DFT results

WTa₃S₇Te (space group Pm); rev-vdW-DF2; density of electronic states g(E) within roughly 0.4 eV on either side of the Fermi level: 0.586 states/eV per atom
B19 MoRh (space group Pmma); DFT (LDA); computed bandgap energy: 0.00 eV; vs measured: MoRh (phase not stated): band gap 0 eV (a metal, no gap)
CoPdB₂ (space group P2₁/c), +2% [010] uniaxial strain; DFT-PBEsol; density of electronic states g(E) within roughly 0.4 eV on either side of the Fermi level: 0.486 states/eV per atom; E(ε) − E(0): 2.365 meV atom⁻¹; σ (uniaxial, tension positive): 4.170 GPa
TaV₂Si₆ (space group C222); DFT-PBEsol; density of electronic states g(E) within roughly 0.2 eV on either side of the Fermi level: 0.492 states/eV per atom
Cu₈Sn (space group I4/mmm); DFT-PBEsol; ΔE_f: 0.01 eV per atom
V₅MnFe₄ (space group P4/mmm); DFT-PBEsol (remark: doubtful); spin polarisation in the vicinity of the Fermi level: 56.84 %
TiIr2 (space group I41/amd); DFT-PBEsol; density of electronic states g(E) within roughly 0.4 eV on either side of the Fermi level: 0.654 states/eV per atom
sulfur (space group P3₂21), +3% biaxial strain parallel to (112̄0); DFT (r2SCAN); directionally averaged hole effective mass (harmonic mean): 1.538 m_0
C₈H₁₀N₂ (space group P2₁/c), at p = 8 GPa; rVV10; volume: 6.8 A^3/atom; vs measured: C8H10N2 (P21/c) at ambient pressure: volume 9.35 Å³/atom (295 K, diffraction)
Sb₂Ga₂SSe₅ (space group P3̄m1); LAK; density of electronic states g(E) within roughly 0.2 eV on either side of the Fermi level: 0.113 states/eV per atom
gamma′-trinickel aluminide (space group Pm3̄m), +2% biaxial strain parallel to (001); hybrid DFT (HSE06); magnetic moment per atom: 0.30 μB/atom; vs measured: unstrained Ni3Al (L12, Pm-3m): saturation moment per atom 0.0575 μB
InAl2Sb3 (space group Imm2), +0.75% shear strain between [010] and [100]; DFT (LDA) (remark: without LO-TO splitting); highest Γ-point phonon frequency: 316 cm-1